Simulation summary

scheelite-type calcium molybdenum oxide [I41/a], (101) slab, thickness t = 14.2 Å; vdW-DF2; calculated lowest direct bandgap 3.745 eV; vs lab value: bulk CaMoO4 (tetragonal scheelite, I41/a): band gap = 4.5 eV (single crystal, optical absorption)
Ti5Ga3 [I4/mcm], (101) surface, 6.6 Å film; GGA-PBEsol; calculated band gap 0.00 eV
trigonal HfSn4Se10 [P-3m1]; rVV10; Hill shear modulus 17.80 GPa; aggregate Young's modulus Y (VRH) 45.54 GPa; C11 96.50 GPa; C12 26.64 GPa
tetragonal Ba3LaAg4 [P4/mmm], (110) slab, thickness t = 8.3 Å; optB88-vdW; density of states within about 0.2 eV of the Fermi energy 0.974 states/eV per atom